First-principles data

As measured, AlCu (C2/m) has a volume of 14.03 Å³/atom (diffraction). When AlCu (P6_3/mmc) is calculated with rev-vdW-DF2, the V/N is 13.5 Å³ per atom.

When C15 HfW2 is calculated with GGA-PBEsol, the bulk elastic modulus is 237 GPa.

When unstrained SiC (F-43m) is measured, the volume is 10.35 Å³/atom (diffraction). When 3C-SiC (F-43m) (-1% uniaxial strain along [001]) is calculated with Tersoff (force field), the V/N is 10.3 Å³ per atom.

Measurements on unstrained Mg3Sb2 (P-3m1) find a = 4.57, c = 7.22 Å. Measurements on unstrained Mg3Sb2 (α, P-3m1) find a density of 4.088 g/cm³. We ran GGA-PBEsol on α-Mg3Sb2 ([11-20] axis strained uniaxially by -1.5%) and found that its a-axis lattice constant is 4.564 Å, its c-axis lattice parameter is 7.198 Å, its theoretical density is 4.093 g/cm3, its mean nearest-neighbour distance is 2.864 Å, its shortest center-to-vertex distance in the Mg coordination polyhedron is 2.817 Å and its maximum first-shell Mg–neighbour separation r_max is 3.243 Å.